DFT results

AgAl6 (R-3) by PBEsol (remark: without LO-TO splitting) → highest Γ-point phonon frequency 293 cm⁻¹
LaAlO3 (P-6m2) by PBE → calculated minimum vertical band gap 1.888 eV; vs expt.: LaAlO3 (R-3c): band gap = 5.6 eV (single crystal, optical measurement)
α-quartz SiO2 (P3121), -0.5% biaxial strain in the (0001) plane by WC → energy difference ΔE with respect to the unstrained lattice 0.148 meV atom⁻¹, half-trace of the in-plane stress tensor (compression negative) -0.392 GPa
ilmenite-type MgGeO3 (R-3) by PBEsol → a-axis lattice constant 4.962 angstrom, c lattice constant 13.76 angstrom, density 4.923 g/cm3, nearest-neighbor distance averaged over all atoms 1.902 angstrom, average distance from Ge to its 6 nearest neighbors 1.916 angstrom; vs expt.: a = 4.937, c = 13.741 Å (298 K, X-ray powder diffraction), density = 4.97 g/cm³ (ilmenite)
cubic ZrAl3 by EAM (force field) → alloy formation energy referenced to the Fm-3m phases of zirconium and aluminum 83.21 meV atom⁻¹
Pd3Cu3Sn2 (P-6m2) by PBE → enthalpy of formation -0.21 eV/atom
Si-I, under 3 GPa pressure by HSE06 → calculated minimum vertical band gap 3.335 eV; vs expt.: Si (diamond, Fd-3m) at ambient pressure: smallest direct gap = 3.4 eV (approximate)
SrLaBi (Imm2) by SevenNet-0 (machine-learned potential) → cell volume per atom 37.1 A^3/atom